Calculated properties

Compound; Symmetry; Case; Theory; Remark; Result; measured
Cr3GaTiSe8; R3m; spins up-up-down; M06-SX; -; largest local spin magnetic moment μ_spin 3.210 Bohr magnetons; -
NpSn3; P4/mmm; -; LDA; -; volume 23.1 A^3/atom; NpSn3 (Pm-3m): volume = 24.77 Å³/atom (diffraction)
δ-TaN; Fm-3m; -; SOGGA11; -; "density of electronic states g(E) within roughly 0.2 eV on either side of the Fermi level 0.409 states/eV per atom; mean magnitude of the group velocity on the Fermi surface 9.826 10⁵ m/s; G_VRH 142.6 GPa; Hill-averaged Young's modulus 376.6 GPa; elastic modulus C11 761.1 GPa; elastic modulus C12 143.8 GPa"; TaN (hexagonal): Young's modulus = 590 GPa
ordered TaTe1.75S0.25; Pm; +4.5% biaxial strain parallel to (001); rev-vdW-DF2; doubtful: this method may have relaxed the cell to another structure than the given one; "density of electronic states g(E) within roughly 0.4 eV on either side of the Fermi level 0.701 states/eV per atom; E_strained − E_unstrained 45.30 meV per atom; mean biaxial stress (tension positive) 4.721 GPa"; -